r2SCAN meta-GGA predicts that CaZrGeO5 (P-1, #2) has a calculated smallest valence-to-conduction band separation at the same k-point of 4.53 eV.
B3LYP gives MgZn3O4 (Cm) a calculated smallest valence-to-conduction band separation at the same k-point of 3.35 eV, a density ρ of 4.85 g/cm³ and a formation energy ΔEcp relative to the most competing phases of 4 meV per atom. In the lab, MgZn3O4 (alloy, P63mc) shows a band gap of 3.83 eV (film, optical absorption).
PBE0 gives the potassium zirconium fluoride KZrF5 (P2_1/c, #14) a calculated smallest valence-to-conduction band separation at the same k-point of 9.11 eV, a calculated Eg (with SOC) of 9.11 eV, a density ρ of 3.17 g/cm³ and a formation energy ΔEcp relative to the most competing phases of 14 meV per atom.
HSE06 hybrid DFT gives the bismuth indium sulfide BiInS4 (P2/m, #10) a calculated smallest valence-to-conduction band separation at the same k-point of 0.37 eV.
r²SCAN+U gives the gadolinium molybdenum oxide Gd2MoO6 (C2/c, #15) a calculated smallest valence-to-conduction band separation at the same k-point of 2.49 eV and a calculated Eg (with SOC) of 2.48 eV. Measurements on Gd2MoO6 (C2/c) find a band gap of 3.28 eV (powder, absorption edge from reflection spectrum).
r²SCAN0 gives the barium lanthanum tantalum oxide Ba2LaTaO6 (C2/m, #12) a calculated smallest valence-to-conduction band separation at the same k-point of 6.35 eV, a density ρ of 7.17 g/cm³ and a formation energy ΔEcp relative to the most competing phases of -32 meV per atom.
HSE06 hybrid DFT gives Sr3ZnON2 (P4/mmm, #123) a calculated smallest valence-to-conduction band separation at the same k-point of 1.94 eV.
HSE06 hybrid DFT gives the titanium tin oxide Ti2SnO6 (P-31m, #162) a calculated smallest valence-to-conduction band separation at the same k-point of 4.03 eV, a density ρ of 5.37 g/cm³ and a formation energy ΔEcp relative to the most competing phases of 61 meV per atom.
HSE06 hybrid DFT predicts that CaFe2O4-type SrY2O4 has a calculated smallest valence-to-conduction band separation at the same k-point of 5.31 eV. In experiments on it, the band gap is 6.1 eV (vacuum-ultraviolet reflectance).
HSE06 hybrid DFT gives Cu2CdSnSeS3 (Cm, #8) a calculated smallest valence-to-conduction band separation at the same k-point of 1.08 eV, a density ρ of 4.96 g/cm³ and a formation energy ΔEcp relative to the most competing phases of 3 meV per atom.
HSE06+D3 predicts that AsN9 (P2_1/c, #14) has a calculated smallest valence-to-conduction band separation at the same k-point of 4.57 eV, a density ρ of 2.32 g/cm³ and a formation energy ΔEcp relative to the most competing phases of 760 meV per atom.
r²SCAN+U gives NdFeO3 perovskite (remark: 4f levels left out) a calculated smallest valence-to-conduction band separation at the same k-point of 2.69 eV. In the lab, it shows an optical gap of 2.06 eV (orthorhombic).
HSE06 hybrid DFT predicts that schafarzikite-type ZnSb2O4 has a calculated smallest valence-to-conduction band separation at the same k-point of 3.57 eV.
HSE06 hybrid DFT predicts that Ca3Se2S (Cc, #9) has a calculated smallest valence-to-conduction band separation at the same k-point of 4.15 eV and a calculated Eg (with SOC) of 4.05 eV.
r2SCAN meta-GGA gives the chromium iron phosphide CrFeP (Pnma, #62) a calculated smallest valence-to-conduction band separation at the same k-point of 0.67 eV.
HSE06 hybrid DFT gives the cerium thorium oxide CeTh3O8 (R-3m, #166) a calculated smallest valence-to-conduction band separation at the same k-point of 3.61 eV.
HSE06 hybrid DFT predicts that Ag2ZnSiTe4 (I-4, #82) has a calculated smallest valence-to-conduction band separation at the same k-point of 1.52 eV.
HSE06 hybrid DFT predicts that the bismuth titanium niobium oxide BiTiNbO6 (Pna2_1, #33) has a calculated smallest valence-to-conduction band separation at the same k-point of 3.68 eV.
r²SCAN0 predicts that AgSbSiO5 (C2/c, #15) has a calculated smallest valence-to-conduction band separation at the same k-point of 4.35 eV, a density ρ of 5.86 g/cm³ and a formation energy ΔEcp relative to the most competing phases of 26 meV per atom.
HSE06 hybrid DFT predicts that the silver zinc fluoride AgZn2F5 (Cmcm, #63) has a calculated smallest valence-to-conduction band separation at the same k-point of 3.42 eV.
HSE06 hybrid DFT predicts that wurtzite CdO has a calculated smallest valence-to-conduction band separation at the same k-point of 1.10 eV, a calculated Eg (with SOC) of 1.08 eV, a density ρ of 6.54 g/cm³ and a formation energy ΔEcp relative to the most competing phases of 15 meV per atom. As measured, CdO (Fm-3m) has a smallest direct gap of 2.2 eV and an optical gap of 2.3 eV (undoped). As measured, CdO (rock salt, Fm-3m) has a density of 8.2386 g/cm³ (300 K, X-ray density).
HSE06 hybrid DFT gives the thallium indium sulfide TlIn5S6 (P2_1/m, #11) a calculated smallest valence-to-conduction band separation at the same k-point of 1.73 eV.
HSE06 hybrid DFT predicts that Li4Lu2O5 (Cmmm) has a calculated smallest valence-to-conduction band separation at the same k-point of 4.42 eV.
HSEsol gives the calcium magnesium telluride Ca3MgTe4 (Cmmm, #65) a calculated smallest valence-to-conduction band separation at the same k-point of 2.29 eV, a density ρ of 4.53 g/cm³ and a formation energy ΔEcp relative to the most competing phases of 27 meV per atom.